Simulation summary

HgBr (space group I4/mmm, tetragonal) | HSE06+D3 | mass density: 7.301 g/cm3 | mean nearest-neighbor separation: 2.556 Å | lattice parameter a: 4.761 Å | lattice parameter c: 11.26 Å | average distance from the Br site to its first coordination shell: 2.556 Å [experiment: density 7.51 g/cm³, a = 4.65, c = 11.1 Å]